GGA-PBE gives Mg2SSe (space group R-3m) a calculated smallest direct gap of 2.761 eV. r²SCAN gives a neutral Ge vacancy in Li2GeTeO6 (space group R3) (40-atom cell) a net spin moment of the cell of 4 μB and a largest spin moment on one atom of 0.536 μB. r²SCAN predicts that the (10-10) surface of h-ZrRuP (space group P-62m) (5.6 Å film) has a calculated band gap of 0.00 eV. As measured, bulk ZrRuP (P-62m) has a band gap of 0 eV (a metal, no gap). LDA (VWN) predicts that a freestanding sheet of skippenite (Bi2Se2Te) (space group R-3m) (1 ML) has a calculated band gap of 1.02 eV. Measurements on bulk Bi2Se2Te (alloy, R-3m) find a band gap of 0.25 eV (ARPES at 10-80 K). GGA-PBEsol gives a freestanding sheet of SiGeS2Se2 (remark: doubtful: the k-mesh, or the interpolation on it, may be too coarse) a work function of 5.47 eV. GGA-PBEsol gives Sn3Ge4C (space group P-43m) a density of states within about 0.4 eV of the Fermi level of 0.365 states/eV per atom and an energy of mixing from Sn3C5 and Sn3Ge5 in the P-43m structure of 145.0 meV/atom. GGA-PBE gives a hexagonal GeSb2Te4(10-11) slab (3.7 Å thick) a surface energy of 0.30 J/m2. r2SCAN0 gives CdCl2-type NiCl2 a calculated band gap of 5.79 eV. Experiment gives it a band gap of 4.7 eV. PET-OMat-S (machine-learned potential) gives a neutral S monovacancy (4-fold site) in HfGeZr2S8 (space group P-42m) (24-atom cell, μi = μi(pure element)) a formation energy of 1.05 eV. GGA-PBEsol predicts that Ni2Ge (space group Pnma) has a lattice constant a of 5.047 Å, a lattice constant b of 3.794 Å, a lattice constant c of 7.192 Å, a density of 9.166 g/cm³, a mean distance to the nearest neighbour of 2.361 Å and a shortest distance between two atoms of 2.345 Å. PET-OMat-S (machine-learned potential) predicts that Fe2Co3Ni3 (space group Pmmm) has a shear modulus (Hill average) of 86.85 GPa and a Young's modulus (Hill average) of 224.2 GPa. DFT-LDA predicts that the (110) surface of Nb2TaCN2 (space group I4mm) (6.6 Å film) has a work function of 3.72 eV.